L12 Ni$_{3}$Ge / MS2 / average volume per atom: 10.9 Å3/atom
hafnium(IV) nitride (space group I$\bar{4}$3d, no. 220) / PET-OMat-S (machine-learned potential) / average volume per atom: 15.5 Å3/atom
Mo1 N2 Ta1 (space group P$\bar{3}$m1, no. 164), biaxially strained by +0.8% in the (10$\bar{1}$0) plane / BLYP / average volume per atom: 11.1 Å3/atom
C1 Cr1 N1 Ti1 (space group Cm, no. 8), 3 GPa / DFT-PBEsol / average volume per atom: 8.9 Å3/atom
Ag1 Ca1 Ge1 (space group P$\bar{6}$2m, no. 189), biaxially strained by +1% in the (0001) plane / vdW-DF-C09 / average volume per atom: 21.1 Å3/atom
ordered Ge$_{0.6}$Si$_{0.4}$ (space group R$\bar{3}$m, no. 166), biaxially strained by +2.4% in the (0001) plane / DFT-r2SCAN / average volume per atom: 22.6 Å3/atom
B2 Co1 Mn1 (space group Pmn2$_{1}$, no. 31) / DFT-PBE / average volume per atom: 8.0 Å3/atom
Cu3Au-type Pt$_{3}$In / DFT-PBEsol / average volume per atom: 15.9 Å3/atom; vs experiment: volume = 15.86 Å³/atom (diffraction)
Ge4S3Se5 (space group C2), +2% biaxial strain in the (001) plane / optB88-vdW / average volume per atom: 27.3 Å3/atom
Sn1 Te2 Zn1 (space group P$\bar{6}$m2, no. 187) / r2SCAN+rVV10 / average volume per atom: 37.4 Å3/atom
As1 I1 Sn2 (space group R$\bar{3}$m, no. 166) / DFT (LDA) / average volume per atom: 28.7 Å3/atom
ordered Cd$_{0.5}$Zn$_{0.5}$Se (space group P3m1, no. 156) / SevenNet-l3i5+D3(BJ) (machine-learned potential) / average volume per atom: 25.7 Å3/atom
vacancy-ordered double perovskite cesium hexachloroplumbate(IV) (space group Fm$\bar{3}$m, no. 225), 6 GPa / DFT-PBE / average volume per atom: 26.4 Å3/atom; vs experiment: Cs2PbCl6 (Fm-3m) at ambient pressure: volume = 31.38 Å³/atom (diffraction)
tetragonal barium titanate (space group P4mm, no. 99), biaxially strained by -1% in the (100) plane / MACE-MPA-0 (machine-learned potential) / average volume per atom: 13.3 Å3/atom; vs experiment: unstrained BaTiO3 (P4mm): volume = 12.86 Å³/atom (diffraction)
C1 Ge3 Si4 (space group P$\bar{4}$3m, no. 215), biaxially strained by +3% in the (001) plane / r2SCAN+rVV10 / average volume per atom: 18.6 Å3/atom
titanium orthosilicate (space group P321, no. 150) / MACE-MPA-0 (machine-learned potential) / average volume per atom: 19.0 Å3/atom